Ca3Rh8In (R3m), Pd substituting for Rh (site 2 of 4), 1 in 32 by PBEsol => substitution energy E_sub -0.49 eV
zirconium tantalum tungsten carbide (ZrTa2WC4) (C2/m, monoclinic) by r2SCAN => ΘD (elastic) 594.5 K
B3PAsSb (010) surface (Cm, monoclinic), 3.4 Å film by HSE06 => electron affinity χ 3.93 eV
NaSO2 (001) surface (P2/c, monoclinic), 11.5 Å film by PBEsol => work function Φ 3.90 eV
Sr2MgZn intermetallic, (110) film, about 8 Å thick, with Ga for the outermost Mg by r2SCAN (remark: doubtful) => electronic DOS in a window of about ±0.2 eV centered on the Fermi energy 0.914 states/eV per atom
sodium indium titanium fluoride (NaInTiF6) (P312, trigonal), neutral fluorine self-interstitial (F_i), 27-atom cell by r2SCAN (remark: doubtful) => highest spin magnetic moment among all atomic sites 0.194 μB
LaY4Ag intermetallic (P4/mmm, tetragonal), copper atom occupying a silver lattice site (Cu_Ag), 1 in 4 by r2SCAN => substitution energy E_sub 0.28 eV
cesium rubidium lanthanum oxide (CsRbLa2O4) (P-6m2, hexagonal), (11-20) facet, 9.3 Å film by N12 => electron affinity χ 1.19 eV
sodium lithium telluride (NaLiTe) (Pnma, orthorhombic), (010) facet, 9.1 Å film by HSE06 => electron affinity χ 2.22 eV
manganese(II) nitride (Mn3N2) (R-3c, rhombohedral), (0001) facet, 6.8 Å film by r2SCAN+rVV10 => work function Φ 5.03 eV
MgLaCu2Al (I-4m2), (100) surface, 4.1 Å film by PBEsol (remark: doubtful) => electronic DOS in a window of about ±0.2 eV centered on the Fermi energy 1.060 states/eV per atom
MgHf4Zr5 intermetallic (P4/mmm, tetragonal), (101) facet, 9.3 Å film by PBEsol => electronic DOS in a window of about ±0.2 eV centered on the Fermi energy 1.437 states/eV per atom
NaFeGe2O6 pyroxene (001) surface, 10.5 Å film by HISS (remark: not the ground state) => magnetic moment per atom 0.50 Bohr magnetons per atom
HfZrS2Se2 (P2/m, monoclinic), bismuth atom occupying a selenium lattice site (Bi_Se) (next to 3 Zr), 1 in 8 by r2SCAN+D3(BJ) (remark: doubtful) => substitution energy E_sub 2.88 eV
magnesium palladium arsenide (MgPd2As) (Pnma, orthorhombic), (001) facet, 8.4 Å film by PBEsol => surface energy γ 1.09 J m-2
strontium hafnium niobium oxide (Sr3HfNb2O9) (P4/mmm, tetragonal), neutral vacant oxygen site (Va_O) (site 2 of 4), 30-atom cell by AM05 => electronic DOS in a window of about ±0.4 eV centered on the Fermi energy 0.212 states/eV per atom
titanium molybdenum nitride (TiMoN) (P4/nmm, tetragonal), (100) facet, 6.1 Å film by PBEsol => electronic DOS in a window of about ±0.2 eV centered on the Fermi energy 0.969 states/eV per atom
Ti13Si3 (Pmm2), Ge substituting for Si (site 3 of 3), 1 in 6 by r2SCAN => electronic DOS in a window of about ±0.4 eV centered on the Fermi energy 0.973 states/eV per atom
Ti3C2Si (P63/mmc), Al substituting for Ti (6-fold site), 1 in 24 by HSE06 => electronic DOS in a window of about ±0.4 eV centered on the Fermi energy 0.245 states/eV per atom
Mo2S3Se (Pmc21), neutral S vacancy (site 2 of 3), 24-atom cell by GFN1-xTB (tight binding) (remark: doubtful: it relaxed to a cell whose proportions differ from the given one's by over 8%) => calculated max. energy gap near EF 0.382 eV, calculated energy of the lowest unoccupied state relative to the highest occupied state 0.382 eV; vs experimental value: Mo2S3Se (alloy, P63/mmc): optical gap 1.79 eV (1 layer, photoluminescence)
K2IrO4 (C2/m), (001) surface, 17.4 Å film by r2SCAN => electronic DOS in a window of about ±0.2 eV centered on the Fermi energy 0.390 states/eV per atom, DOS spin polarization near EF 98.45 %, highest spin magnetic moment among all atomic sites 0.417 μB
tungsten titanium silicide (W3Ti5Si8) (Pmm2, orthorhombic), neutral vacant silicon site (Va_Si) (site 2 of 4), 32-atom cell, from the pure elements by r2SCAN+D3(BJ) => energy of formation 2.58 eV
SrAu2Al2 intermetallic (I4/mmm, tetragonal), (100) facet, 4.3 Å film by MACE-MPA-0 (machine-learned potential) => surface energy γ 0.89 J m-2
β′-Mg9Si5, lead atom occupying a magnesium lattice site (Pb_Mg) (4-fold site), 1 in 18 by PBEsol => electronic DOS in a window of about ±0.4 eV centered on the Fermi energy 0.200 states/eV per atom